Calculated properties

crystal; space group; system; theory; remark; result; experimental value
ThCo2P2; P4/nmm; (100) surface, 6.0 Å film; DFT (r2SCAN); doubtful: it includes the strain energy of another functional's geometry; surface energy 1.7 J/m²; -
Nb2WMo; F-43m, no. 216; (110) facet, t_film = 4.5 Å; DFT (LDA); doubtful; density of states within about 0.2 eV of the Fermi level 0.961 states/eV per atom; -
MgZr2; C2/m, no. 12; -; BEEF-vdW; -; density of states within about 0.4 eV of the Fermi level 0.896 states/eV per atom; -
tetradymite-type Sb2SeTe2; -; Si replacing Te (Si(Te)), on 1 of 14 sublattice sites; TASK; -; theoretical widest gap near the Fermi level 0.397 eV; undoped Sb2SeTe2 (R-3m): band gap = 0.34 eV (296 K, optical transmission)
LaPd8In2; P-1, no. 2; -; AM05; doubtful: it includes the strain energy of another functional's geometry; formation energy -0.5 eV per atom; -
MoW2Ni3P3; Amm2; -; hybrid DFT (HSE06); -; theoretical band gap 0.0 eV; -
GaAl4B3P8; Cm, no. 8; Si replacing P (Si(P)) (site 6 of 6), 6.25% Si doping; DFT (r2SCAN); -; "lattice constant a 12.71 Å; lattice constant b 7.239 Å; lattice constant c 6.268 Å; mean distance from the doped site to its 4 nearest neighbours 2.239 Å; change in volume per atom 0.222 %"; -
Ge3Si; Cmcm; -; hybrid DFT (HSE06); -; "theoretical widest gap near the Fermi level 0.848 eV; theoretical gap between filled and empty levels 0.848 eV"; -
MgCd2Hg4Te7; P1, no. 1; In replacing Hg (In(Hg)) (site 2 of 4), on 1 of 8 sublattice sites; DFT (r2SCAN); doubtful; substitution energy 0.0 eV; -
TaWIr6; P-6m2, no. 187; neutral interstitial H atom (H(i)), 24 atoms per supercell, pure elements as reference; DFT (LDA); doubtful: it includes the strain energy of another functional's geometry; formation energy 0.3 eV; -
NaScP2S6; Fdd2, no. 43; Mg replacing Sc (Mg(Sc)), on 1 of 4 sublattice sites; optPBE-vdW; doubtful: it includes the strain energy of another functional's geometry; substitution energy 3.0 eV; -
CoGe2 (cobalt digermanide); C2/m, no. 12; (100) facet, t_film = 10.8 Å; DFT-PBEsol; -; surface energy 1.2 J/m²; -